We ran HSE06 on Ba3BiO3Br3 [Pnma] and found that its computed smallest valence-to-conduction band separation at the same k-point is 5.16 eV.
When NdVO4 [I41/amd] is calculated with r2SCANh (remark: 4f levels left out), the computed smallest valence-to-conduction band separation at the same k-point is 4.29 eV. In experiments on it, the band gap is 3.72 eV (optical absorption).
We ran HSE06 on Rb2NaAu3As2 [R-3m] and found that its computed smallest valence-to-conduction band separation at the same k-point is 1.29 eV.
We ran HSE06 on Cs2PtTe [P-3m1] and found that its computed smallest valence-to-conduction band separation at the same k-point is 1.87 eV.
When CsCuPd₂S₄ [#65] is calculated with r2SCAN, the computed smallest valence-to-conduction band separation at the same k-point is 0.26 eV.
When BeB₂O₄ [#36] is calculated with HSE06, the computed smallest valence-to-conduction band separation at the same k-point is 9.92 eV.
When ScUO₄ [#15] is calculated with HSE06, the computed smallest valence-to-conduction band separation at the same k-point is 2.70 eV.
We ran HSE06 on Cs₂AgGaF₆ [#166] and found that its computed smallest valence-to-conduction band separation at the same k-point is 4.94 eV.